Simulation summary

With r²SCAN+rVV10, we obtain for triclinic C18H8CuF4N2O4 [P-1] a N 2p electron count per atom (filled states) of 3.5, a mean energy of the filled nitrogen 2p states measured from the valence band edge of -5.15 eV, a H 1s electron count per atom (filled states) of 0.7, a mean energy of the filled hydrogen 1s states measured from the valence band edge of -6.32 eV, a Cu 3d electron count per atom (filled states) of 9.3 and a mean energy of the filled copper 3d states measured from the valence band edge of -2.12 eV.
With r2SCAN meta-GGA, we obtain for trigonal CoCu3Ga6 [P3m1] a K0 of 117 GPa.
With r²SCAN shifted to the HSE06 gap, we obtain for monoclinic CsRuAgH6 [Cm] a refractive index at 589 nm approximately along c* of 2.03, a RI at 589 nm (vibration direction 4° from a) of 2.24 and a refractive index along the b axis at 589 nm of 2.31.
Calculations on RbSiH [P21/m] with r²SCAN + SOC yield a spin-orbit-induced spin splitting in the valence band of 0.00 meV, a spin-splitting coefficient αVB of 0.00 eV Å, a spin splitting ΔCB of 0.00 meV and a conduction band spin splitting parameter αc of 0.00 eV Å.
With r2SCAN meta-GGA, we obtain for Sc2MnAuC [P4/mmm] a DOS(EF) (with SOC) of 0.33 per eV per atom.
With r2SCAN meta-GGA, we obtain for orthorhombic Sr2Ir5Si4 [Fmmm] a ratio of absorption cross-section to particle volume for a small sphere suspended in water at wavelengths of 400 to 700 nm of 20 μm²/μm³ and a ratio of absorption cross-section to particle volume for a small sphere suspended in water at wavelengths of 700 to 1350 nm of 5.0 μm²/μm³.
Calculations on monoclinic Sr3UO2(TeO3)4 [C2/c] with r2SCAN meta-GGA yield an electron effective mass for density of states calculations of 33 m0, an effective density of states in the conduction band at 300 K of 4.7e+21 cm⁻³, an energy separation to the next conduction band of 0.00 eV, a hole mass of 9.6 m0, a density of states effective mass of holes of 8.5 m0 and a valence band effective density of states Nv at 300 K of 6.3e+20 cm⁻³.
With r2SCAN meta-GGA, we obtain for Y3Sc2 [C2/c] an electric field gradient Vzz at Sc of 0.34 ×10²¹ V/m², a ηQ(Sc) of 0.58, a magnitude of the Sc quadrupole coupling constant of 1.78 MHz and a highest nuclear quadrupole resonance frequency of scandium of 0.368 MHz.
Calculations on 151Eu Mössbauer spectroscopy of monoclinic Eu2MgVO6 [C2/m] with r2SCAN meta-GGA yield an isomeric shift of Eu referred to EuF3 of -5.6 mm/s.
With r²SCAN+rVV10, we obtain for Tl3OsBr7 [P1] a separation of the two highest valence bands in the VBM spin channel of 0.29 eV.
Calculations on hexagonal HfPdAs [P-62m] with r2SCAN meta-GGA yield an As 4p electron count per atom (filled states) of 3.7 and a DOS-weighted average of E − EF over occupied As 4p states of -5.09 eV.
With r2SCAN meta-GGA, we obtain for Ca2Pt5Si3 [Ibam] a V/N of 18 Å^3/atom.
With HSE06 hybrid DFT, we obtain for orthorhombic TiF4 [Pnma] a calculated band gap of 6.5 eV.
Calculations on MnPtCu2 [P4/mmm] with r2SCAN meta-GGA yield a local magnetic moment on Mn of 4.07 μ_B, a local magnetic moment on Pt of 0.25 μ_B and a local magnetic moment on Cu of 0.13 μ_B.
Calculations on Cr2AlC [R3m] with r2SCAN meta-GGA yield a logarithmic volume derivative of the magnetic moment of 2.04 and a bulk modulus B of 166 GPa. Experimentally, Cr2AlC (P63/mmc) has a bulk modulus of 165 GPa (powder, synchrotron X-ray diffraction in diamond-anvil cell).
Calculations on Cu4Au4Zn [I4/mmm] with r2SCAN meta-GGA yield an electric field gradient Vzz at Cu of 1.86 ×10²¹ V/m², a ηQ(Cu) of 0.54, a magnitude of the Cu quadrupole coupling constant of 9.88 MHz, a highest nuclear quadrupole resonance frequency of copper of 5.17 MHz, an electric field gradient Vzz at Zn of 3.56 ×10²¹ V/m² and a ηQ(Zn) of 0.00.